Simulation summary

According to PBE, a sheet of Hf3TiSe8 has a conduction band minimum below the vacuum level of 5.23 eV.

At the rev-vdW-DF2 level, Sc3In2N5 (space group Immm) shows a calculated lowest direct band-gap energy E_dir of 1.113 eV.

At the MACE-MPA-0 (machine-learned potential) level, a neutral vacant Al site in ScGa2AlO6 (space group R3, #146) (40-atom cell, from the pure elements) shows a defect formation energy of 11.04 eV.

At the r2SCAN+D3(BJ) level, In2TeSe (space group R3m, #160) shows an average volume per atom of 32.7 Å³/atom.

According to PBE, titania(010) (space group Pnma, #62) (7.5 Å film) has a conduction band minimum below the vacuum level of 4.46 eV. In the lab, TiO2 (phase not stated) shows an electron affinity of 4.2 eV (approximate, solar cell photoanode).

According to LDA, MnP-type palladium monosilicide (space group Pnma, #62) has an average volume per atom of 14.3 Å³/atom. Experimentally, PdSi (Pnma) has a volume of 14.65 Å³/atom (diffraction).

According to revTPSS, a Ga atom occupying a Si lattice site in FeSi-type ruthenium monosilicide (space group P213, #198) (1 in 16) has a calculated widest DOS gap near the Fermi level EF of 0.201 eV and a calculated ε(lowest unoccupied) − ε(highest occupied) of 0.000 eV. When undoped RuSi (P213) is measured, the band gap is 0.31 eV (activated resistivity).

According to PBE, L12 Ni3Fe(111) (6.1 Å film) has a density of states N(E) averaged over approximately EF ± 0.2 eV of 0.949 states/eV per atom, a spin polarization around the Fermi energy of -65.98 % and a maximum atom-resolved spin moment of 2.997 μ_B.

According to r2SCAN, a neutral vacant Li site in inverse perovskite strontium lithium hydride (40-atom cell, from the pure elements) (remark: doubtful: it includes the strain energy of another functional's geometry) has a defect formation energy of 3.33 eV.

At the r2SCAN level, a neutral vacant Ta site in TaNbN2 (space group P-6m2, #187) (36-atom cell, from the pure elements) (remark: doubtful: it includes the strain energy of another functional's geometry) shows a defect formation energy of 3.32 eV.

According to revPBE+D3(BJ), rock-salt rubidium hydride has an E_f of -0.38 eV per atom. In experiments on it, the formation enthalpy is -54.4 kJ/mol (298 K).

According to PBEsol, GeSb2Se4(11-20) (space group R-3m, #166) (9.7 Å film) has a workfunction of 4.89 eV.

According to SCAN, Co3NiSi8 (space group Pm-3m, #221) has a density of states N(E) averaged over approximately EF ± 0.4 eV of 0.234 states/eV per atom.

At the PBE level, Cs2PdHgICl5 (space group I4mm, #107) shows an average volume per atom of 34.6 Å³/atom.

According to RPBE, a neutral vacant Cd site (site 1 of 2) in CdZn2Te3 (space group Cm, #8) (36-atom cell, from the pure elements) (remark: doubtful: it includes the strain energy of another functional's geometry) has a defect formation energy of 1.72 eV.

At the PBEsol level, rock-salt yttrium antimonide(001) (space group Fm-3m, #225) (12.2 Å film) shows a workfunction of 4.16 eV.

At the r2SCAN level, Hf3ZrGe2Si6 (space group C2, #5) shows a density of states N(E) averaged over approximately EF ± 0.4 eV of 0.289 states/eV per atom.

At the PBEsol level, Cd2ZnSe3(100) (space group I-4m2, #119) (8.5 Å film) (remark: doubtful: it includes the strain energy of another functional's geometry) shows a surface energy σ of 0.34 J/m².

According to PBE, a (111)-oriented film of MnPt3 (about 9 Å thick, with Nb for the outermost Mn) has a spin polarization around the Fermi energy of 26.63 % and a maximum atom-resolved spin moment of 3.798 μ_B.

At the r2SCAN+SOC level, Ru5Rh2(100) (space group C2/m, #12) (4.4 Å film) shows a workfunction of 4.69 eV.

At the PBEsol level, Pd2GaSb(100) (space group Pmn21, #31) (5.6 Å film) shows a density of states N(E) averaged over approximately EF ± 0.2 eV of 0.558 states/eV per atom.

At the SevenNet-l3i5 (machine-learned potential) level, Cr2Tl(100) (space group I4/mmm, #139) (4.5 Å film) shows a surface energy σ of 1.69 J/m².

According to PET-OMat-S (machine-learned potential), hcp metallic lead(0001) (11.7 Å film) has a surface energy σ of 0.23 J/m². In experiments on Pb (Fm-3m), the mean surface energy is 0.56 J/m² (generally measured just below the melting point).

According to PET-MAD-S 1.6 (machine-learned potential), TaNb3As4P4 (space group Cm, #8) has a GH of 80.70 GPa, a Young's modulus E in the Hill approximation of 198.9 GPa, a largest normal-mode wavenumber at the simulation cell's Brillouin-zone center of 387.5 cm^-1 and a NbAsP–TaAsP mixing energy (Cm endmembers as reference) of -4.304 meV atom⁻¹.